First-principles data

## trigonal Li2Ta2SeTe3 (space group P3m1), at 1 GPa
r²SCAN results
mean electron effective mass: 0.46 m_e

## orthorhombic WAu3 intermetallic (space group Pmmn)
HSE12 results
density of states within about 0.2 eV of the Fermi level: 0.706 states/eV per atom

## trigonal WMo5N3 (tungsten molybdenum nitride) (space group P3m1), +2% biaxial strain in the (0001) plane
r²SCAN results
density of states within about 0.2 eV of the Fermi level: 0.582 states/eV per atom
energy relative to the unstrained cell: 16.42 meV/atom
mean in-plane stress, positive in tension: 10.38 GPa

## Cs2HgSe2 (space group C2/m), +1.2% biaxial strain in the (001) plane
r²SCAN results
volume: 44.9 Å³/atom
experiment: unstrained Cs2HgSe2 (Pbam): volume = 39.83 Å³/atom (100 K, diffraction)

## SrNbF6 (space group Fm-3m), -3.6% uniaxial strain along [110], other dimensions held
LDA results
density of states within about 0.2 eV of the Fermi level: 1.578 states/eV per atom
energy relative to the unstrained cell: 7.774 meV/atom
uniaxial stress, positive in tension: -3.565 GPa

## tetragonal Ag3In2Sn2 intermetallic (space group I4mm), +1% biaxial strain in the (001) plane
LDA results
density of states within about 0.2 eV of the Fermi level: 0.321 states/eV per atom

## Cs4TaNb3N8 (space group P-4)
LDA results
mean electron effective mass: 0.40 m_e

## HfCl4 (space group P2/c), -1% biaxial strain in the (001) plane
rev-vdW-DF2 results
mean electron effective mass: 2.45 m_e

## CaAu5Si2 (space group Immm), +0.5% uniaxial strain along [010]
r²SCAN results
computed band gap: 0.00 eV

## CaCuP (space group Amm2)
GGA-PBEsol results
remark: doubtful: it relaxed to a cell whose proportions differ from the given one's by over 8%
formation energy: -0.88 eV/atom

## Ti3Ni4 (space group I4/mmm)
r²SCAN results
formation energy: -0.32 eV/atom

## rhombohedral Pb2La2ZnW2O12 (space group R-3)
WC results
remark: doubtful: it includes the strain energy of another functional's geometry
formation energy: -2.33 eV/atom